Calculated properties

Calculations on GaIBr (space group C2/m) with r²SCAN+D3(BJ) yield a mean atomic volume of 37.6 Å^3/atom. Calculations on CaHOF (space group R3m) (+1.6% biaxial strain in the (0001) plane) with vdW-DF3-opt2 yield a mean atomic volume of 13.8 Å^3/atom. With r²SCAN+D3(BJ)-ATM, we obtain for Au<sub>8</sub>SeF<sub>6</sub> (space group R-3, #148) a mean atomic volume of 15.8 Å^3/atom. With PET-OMAD-S (machine-learned potential), we obtain for ordered Ta<sub>0.5</sub>Nb<sub>0.5</sub>SiP (space group P4mm, #99) a mean atomic volume of 14.8 Å^3/atom. With HSEsol, we obtain for L10 PdMn (space group P4/mmm, #123) ([001] axis strained uniaxially by +3%) a mean atomic volume of 15.0 Å^3/atom. Experiment gives unstrained PdMn (P4/mmm) a volume of 14.84 Å³/atom (diffraction). Calculations on InAl3SbAs3 (space group P3m1) with r2SCAN meta-GGA yield a mean atomic volume of 25.8 Å^3/atom. Calculations on Cu<sub>2</sub>PbSrAs<sub>2</sub> (space group P-3m1, #164) with GGA-PBEsol yield a mean atomic volume of 21.2 Å^3/atom. With PET-OMat-S (machine-learned potential), we obtain for ordered PbSe<sub>0.5</sub>Te<sub>0.5</sub> (space group R-3m, #166) a mean atomic volume of 32.6 Å^3/atom. Calculations on Al<sub>4</sub>CoRu<sub>2</sub> (space group R-3m, #166) with PET-OMat-S (machine-learned potential) yield a mean atomic volume of 14.5 Å^3/atom. With GGA-PBEsol, we obtain for PtAl (space group Pmmn) a mean atomic volume of 14.7 Å^3/atom. With r2SCAN meta-GGA, we obtain for ordered Mg<sub>0.5</sub>Zn<sub>0.5</sub>Te (space group I-42d, #122) ((110) biaxial strain, ε = -0.5%) a mean atomic volume of 31.0 Å^3/atom. With HSE06 hybrid DFT, we obtain for Si7C (space group P-4m2) (-0.8% biaxial strain in the (110) plane) a mean atomic volume of 17.1 Å^3/atom. With MACE-MPA-0 (machine-learned potential), we obtain for Pb2Sn2S3Te (space group Pmmm) a mean atomic volume of 28.3 Å^3/atom. Calculations on Al<sub>3</sub>Co<sub>5</sub> (space group Im-3m, #229) with HSE06 hybrid DFT yield a mean atomic volume of 11.9 Å^3/atom. With PET-OMAD-S (machine-learned potential), we obtain for chalcopyrite ZnSnP2 (space group I-42d) a mean atomic volume of 22.3 Å^3/atom. With GGA-PBEsol, we obtain for Li<sub>2</sub>RbSeCl (space group I4mm, #107) a mean atomic volume of 23.6 Å^3/atom. With GGA-PBEsol, we obtain for CoSc<sub>6</sub>O<sub>12</sub> (space group R-3, #148) a mean atomic volume of 10.7 Å^3/atom. With DFT-LDA, we obtain for hafnium monosilicide (HfSi) (space group Fm-3m, #225) a mean atomic volume of 18.2 Å^3/atom. Experiment gives HfSi (Pnma) a volume of 16.97 Å³/atom (diffraction). With GGA-PBEsol, we obtain for ordered Ba<sub>0.5</sub>Ca<sub>0.5</sub>CuP (space group P-3m1, #164) a mean atomic volume of 20.0 Å^3/atom. Calculations on Sn<sub>2</sub>AgTe<sub>3</sub> (space group Immm, #71) ([010] axis strained uniaxially by +3%) with HSE03 yield a mean atomic volume of 29.6 Å^3/atom. With HSE06 hybrid DFT, we obtain for LiCd2GaS4 (space group I-42m) (+1.5% biaxial strain in the (001) plane) a mean atomic volume of 23.0 Å^3/atom. Calculations on ordered HgS<sub>0.5</sub>Se<sub>0.25</sub>Te<sub>0.25</sub> (space group I-42m, #121) with DFT-LDA yield a mean atomic volume of 27.7 Å^3/atom. Calculations on Sc<sub>2</sub>S<sub>2</sub>Se (space group Immm, #71) with PET-MAD-S 1.6 (machine-learned potential) yield a mean atomic volume of 22.9 Å^3/atom. With PET-MAD-S 1.6 (machine-learned potential), we obtain for SnAl<sub>4</sub>As<sub>2</sub>Se (space group I-42m, #121) a mean atomic volume of 24.7 Å^3/atom. Calculations on PtSrO<sub>3</sub> (space group P6<sub>3</sub>22, #182) with r²SCAN+D3(BJ) yield a mean atomic volume of 15.2 Å^3/atom. With GGA-PBEsol, we obtain for Mg3Ta2NbN6 (space group C2/m) a mean atomic volume of 10.3 Å^3/atom. Calculations on Li2CdSiS2Te2 (space group Fmm2) with r2SCAN meta-GGA yield a mean atomic volume of 25.2 Å^3/atom. Calculations on CdI2-type titanium(IV) telluride with DFT-LDA yield a mean atomic volume of 25.4 Å^3/atom. In experiments on it, the volume is 26.76 Å³/atom (diffraction). With PBEsol+D3(BJ)+U, we obtain for ordered Mg<sub>0.5</sub>Zn<sub>0.5</sub>O (space group Cmmm, #65) ((001) biaxial strain, ε = +1%) a mean atomic volume of 11.9 Å^3/atom. With GGA-PBEsol, we obtain for AuRu<sub>2</sub>Y<sub>3</sub> (space group P4/mmm, #123) ([100] axis strained uniaxially by +1.5%) a mean atomic volume of 20.1 Å^3/atom. Calculations on SnSi<sub>5</sub> (space group I-4m2, #119) (P = 4.5 GPa) with r2SCAN meta-GGA yield a mean atomic volume of 21.2 Å^3/atom. Calculations on ordered Mg<sub>0.5</sub>Hg<sub>0.5</sub>S (space group R-3m, #166) ((0001) biaxial strain, ε = +0.5%) with DFT-LDA yield a mean atomic volume of 23.1 Å^3/atom.